DFT results

DFT (LDA) gives TiRhBi (space group F-43m) an elastic constant C44 of 43.68 GPa, a Poisson's ratio (Hill average) of 0.362, a longitudinal speed of sound in a polycrystal of 4.515 km/s, a transverse speed of sound in a polycrystal of 2.101 km/s and an elastic Debye temperature of 262.2 K.
DFT-r2SCAN predicts that Os3Ta (space group #221) has an electron-phonon coupling constant λ of 0.886 and an electrons' mean free path at 300 K of 3.784 nm.
SOGGA gives Co2CaGe2 (space group #139) a volume of 15.5 Å³/atom.
vdW-DF3-opt2 gives CrTiC2 (space group #160) a lowest optical phonon at the zone centre (negative if imaginary) of 267.5 cm⁻¹.
r2SCAN+D3(BJ)-ATM gives α-V2O5 (space group Pmmn) (+1.5% shear strain between [010] and [100]) an energy relative to the unstrained cell of 0.404 meV/atom and a shear stress of 0.691 GPa.
DFT-PBEsol predicts that Y2BaO4 (space group #227) has an elastic constant C44 of 47.82 GPa, a Poisson's ratio (Hill average) of 0.364, a longitudinal speed of sound in a polycrystal of 5.500 km/s, a transverse speed of sound in a polycrystal of 2.546 km/s and an elastic Debye temperature of 330.6 K.
PET-OMat-S+D3(BJ) (machine-learned potential) predicts that In4PAsSb2 (space group #25) has a lowest optical phonon at the zone centre (negative if imaginary) of 31.61 cm⁻¹.
MACE-MPA-0 (machine-learned potential) predicts that CdNa2GeS4 (space group #121) has an elastic constant C44 of 1.25 GPa, a highest zone-centre vibration of the computed cell of 373.9 cm⁻¹, a Poisson's ratio (Hill average) of 0.396, a longitudinal speed of sound in a polycrystal of 3.606 km/s, a transverse speed of sound in a polycrystal of 1.500 km/s and an elastic Debye temperature of 179.9 K.
DFT-r2SCAN gives AuNiTi2 (space group #99) (biaxially strained by +2.4% in the (100) plane, cell otherwise fixed) a density of states within about 0.2 eV of the Fermi level of 0.725 states/eV per atom, a mean Fermi velocity of 2.972 10⁵ m/s, an energy relative to the unstrained cell of 17.58 meV/atom and a mean in-plane stress, positive in tension of 7.302 GPa.
r2SCAN+rVV10 gives MgScPtRh (space group F-43m) (remark: doubtful) a density of states within about 0.2 eV of the Fermi level of 0.406 states/eV per atom.
r2SCAN+D3(BJ) predicts that ordered Al2Te0.5S2.5 (space group #1) (remark: doubtful) has a hole mass (harmonic mean over directions) of 1.270 m_e.
r2SCAN+SOC predicts that LiAuCa (space group #44) (P = 1.5 GPa) has a volume of 20.9 Å³/atom.
DFT-PBEsol gives ordered Mg0.5Zn0.5O (space group #141) (remark: doubtful: two programs disagree under PBEsol) a lattice thermal conductivity along the c axis at 300 K of 13.18 W/(m K).
DFT-r2SCAN gives TaRbF6 (space group #225) (uniaxially strained by +3% along [111], zero transverse strain) a calculated smallest direct gap of 7.267 eV.
DFT-PBEsol gives PdRuSc2 (space group #123) a lowest optical phonon at the zone centre (negative if imaginary) of 130.5 cm⁻¹.
DFT-r2SCAN gives NaTe (space group #12) a calculated smallest direct gap of 0.810 eV.
DFT-HSE06 gives Sc4As3Te (space group #65) a lowest optical phonon at the zone centre (negative if imaginary) of 92.51 cm⁻¹.
sX-LDA gives chalcostibite CuSbS2 (space group Pnma) (at 6 GPa) a calculated band gap of 1.48 eV. Experiment gives CuSbS2 (Pnma) an optical gap of 1.5 eV (surface oxidised to antimony oxide, optical measurements).
DFT (LDA) predicts that HAlO2 (space group #160) (remark: doubtful: the cell isn't fully relaxed) has a volume of 7.6 Å³/atom. Experimentally, HAlO2 (Pnma) has a volume of 7.38 Å³/atom (diffraction).
DFT-HSE06 predicts that ordered Hg0.2Zn0.8S (space group #119) has an elastic Debye temperature of 298.8 K.
MACE-MPA-0 (machine-learned potential) gives CsHI2 (space group I4/mcm) an elastic constant C44 of 4.74 GPa, a Poisson's ratio (Hill average) of 0.259, a longitudinal speed of sound in a polycrystal of 2.088 km/s, a transverse speed of sound in a polycrystal of 1.191 km/s and an elastic Debye temperature of 111.4 K.
DFT-HSE06 gives NbLu6O12 (space group #148) a calculated band gap of 0.00 eV.
OFR2 predicts that Zr3Ta2HfN6 (space group #187) (using the HfTa2Nb3N6 cell parameters) has a density of states within about 0.4 eV of the Fermi level of 0.348 states/eV per atom.
mTASK predicts that chalcopyrite SnZnN2 (under biaxial strain of +1% in the (001) plane) has a calculated smallest direct gap of 0.760 eV.
DFT (LDA) predicts that CdZnCa8Ba2 (space group #139) (remark: doubtful: it includes the strain energy of another functional's geometry) has an energy of mixing from BaCa4Zn and BaCa4Cd in the P4/mmm structure of 3.256 meV/atom.
DFT-r2SCAN predicts that Ba2Ge (space group #225) has a bulk modulus of 22 GPa.
OFR2 gives LuPd2Si2 (space group I4/mmm) a density of states within about 0.2 eV of the Fermi level of 0.486 states/eV per atom.
DFT-HSE06 gives Ru2CaSb2 (space group #139) (using the LaRu2Sb2 cell parameters) a density of states within about 0.2 eV of the Fermi level of 0.251 states/eV per atom.
WC gives Ni2Ir3Co3Si4 (space group #121) a density of states within about 0.4 eV of the Fermi level of 0.887 states/eV per atom.
SevenNet-l3i5 (machine-learned potential) gives In5N2PSbAs (space group Cm) an energy of mixing from In5N2PAs2 and In5N2PSb2 in the Cm structure of -4.756 meV/atom.
DFT-HSE06 gives Au2Pd3Zr (space group #65) (under biaxial strain of -2% in the (001) plane) (remark: without LO-TO splitting) a highest zone-center phonon frequency of 203 cm-1.
DFT-r2SCAN predicts that AgAuK2S2 (space group #12) has a formation energy of -0.81 eV/atom.